First-principles data

Q: What does LAK give for Be<sub>3</sub>InPBi<sub>2</sub> [P-6m2, no. 187]?
A: The electronic DOS in a window of about ±0.2 eV centered on the Fermi energy is 0.351 states/eV per atom.

Task: estimate the GGA-PBEsol result for W4S5Se3 [Cm] (+1% uniaxial strain along [001], other dimensions held).
Answer: theoretical minimum direct energy gap 1.079 eV

In experiments on CuInTe2 (I-42d), the volume is 29.33 Å³/atom (diffraction).
Task: estimate the r²SCAN result for chalcopyrite CuInTe<sub>2</sub>.
Answer: V/N 30.3 Å3/atom

Task: estimate the PBE+D3 result for Li2SnN2 [P-3m1].
Answer: V/N 10.4 Å3/atom

Q: What does AM05+U give for K<sub>2</sub>SrH<sub>2</sub>Br<sub>2</sub> [P4/mmm, no. 123]?
A: The theoretical minimum direct energy gap is 2.857 eV.

Task: estimate the HSE06@PBE result for Mg<sub>3</sub>ZnO<sub>4</sub> [Pm-3m, no. 221] (biaxial ε<sub>∥</sub> = -1%, (001) plane).
Answer: theoretical minimum direct energy gap 4.940 eV

Q: What does rigid-ion Morse (force field) give for Mg<sub>5</sub>Zn<sub>3</sub>O<sub>8</sub> [R3m, no. 160] (biaxial ε<sub>∥</sub> = -1%, (0001) plane)?
A: The E<sub>strain</sub> is 2.309 meV atom⁻¹ and the average in-plane stress (tensile positive) is -3.988 GPa.

Q: What does SevenNet-l3i5 (machine-learned potential) give for Zn<sub>2</sub>PCl [P-6m2, no. 187]?
A: The incompressibility is 53 GPa.

Task: estimate the PET-OMat-S (machine-learned potential) result for Zn<sub>5</sub>Si [R32, no. 155].
Answer: formation energy 0.13 eV per atom

Q: What does PET-OMat-S (machine-learned potential) give for MnFe<sub>2</sub>Co [P2/m, no. 10] (biaxial ε<sub>∥</sub> = +1%, (001) plane)?
A: The E<sub>strain</sub> is 2.020 meV atom⁻¹ and the average in-plane stress (tensile positive) is 2.697 GPa.

Task: estimate the PBE+U result for Ba<sub>3</sub>Ni<sub>2</sub>MoO<sub>9</sub> [P6<sub>3</sub>/mmc, no. 194].
Answer: largest atomic spin magnetic moment 1.580 μB

Task: estimate the GGA-PBE result for ZrTi3N4 [R-3m] (+1.5% biaxial strain in the (0001) plane).
Answer: V/N 10.4 Å3/atom

Task: estimate the Stillinger-Weber (force field) result for Cd<sub>5</sub>S<sub>2</sub>SeTe<sub>2</sub> [R3m, no. 160].
Answer: c<sub>44</sub> 26.12 GPa, Poisson's ratio from the Hill-averaged bulk and shear moduli 0.270, polycrystalline longitudinal sound velocity 3.928 km s⁻¹, transverse wave speed c<sub>T</sub> in a polycrystalline solid 2.206 km s⁻¹ and Θ<sub>D</sub> (elastic) 238.4 K

Experiment gives GeZrO4 (I41/a) a volume of 10.41 Å³/atom (diffraction).
Task: estimate the MACE-MPA-0+D3(BJ) (machine-learned potential) result for GeZrO4 [R-3m] (remark: doubtful: it relaxed to a cell whose proportions differ from the given one's by over 8%).
Answer: V/N 10.2 Å3/atom

Task: estimate the PET-MAD-S 1.6 (machine-learned potential) result for BaLu<sub>2</sub>Ti [P-6m2, no. 187].
Answer: formation energy 0.33 eV per atom

Q: What does GGA-PBEsol give for Ga<sub>2</sub>AlAs<sub>3</sub> [Imm2, no. 44] ((001) biaxial strain, ε<sub>∥</sub> = +4.5%, ε<sub>⊥</sub> = 0)?
A: The average nearest-neighbor distance ⟨d<sub>NN</sub>⟩ is 2.534 Å, the smallest first-neighbour distance of aluminum is 2.532 Å and the maximum distance from Al to its first-shell neighbors is 2.534 Å.

Task: estimate the r²SCAN result for Co<sub>2</sub>NiCu<sub>2</sub> [P3m1, no. 156] (+1.5% axial strain in the [0001] direction).
Answer: magnetization M 0.85 μ_B/atom

Task: estimate the GGA-PBE result for Li<sub>3</sub>TlTe<sub>3</sub> [Pm-3m, no. 221].
Answer: V/N 31.2 Å3/atom

Q: What does rVV10 give for 1T-PtS<sub>2</sub>?
A: The G<sub>VRH</sub> is 36.31 GPa, the aggregate Young's modulus Y (VRH) is 88.94 GPa, the c<sub>11</sub> is 193.9 GPa, the c<sub>12</sub> is 58.20 GPa and the c<sub>13</sub> is 30.20 GPa.

Q: What does Stillinger-Weber (force field) give for Cd<sub>2</sub>STe [R3m, no. 160] (+3% axial strain in the [1-100] direction)?
A: The V/N is 29.5 Å3/atom.

Task: estimate the PBE+U result for tetragonal Mn₃YCa₂O₈ [P4/mmm].
Answer: largest atomic spin magnetic moment 4.070 μB

Q: What does SCAN give for Mo2SSe3 [P-6m2] (-1% biaxial strain in the (0001) plane)?
A: The electron effective mass is 0.61 m₀.

Task: estimate the PBE+D4 result for Sr2CaF6 [Immm] (at 15 GPa) (remark: doubtful).
Answer: direction-averaged hole mass m<sub>h</sub> (harmonic mean) 2.316 m₀

Q: What does HSE06@PBE give for InAl<sub>2</sub>P<sub>3</sub> [P3m1, no. 156] (in the unit cell of InAl<sub>2</sub>As<sub>3</sub>)?
A: The theoretical E<sub>gap</sub> is 1.98 eV.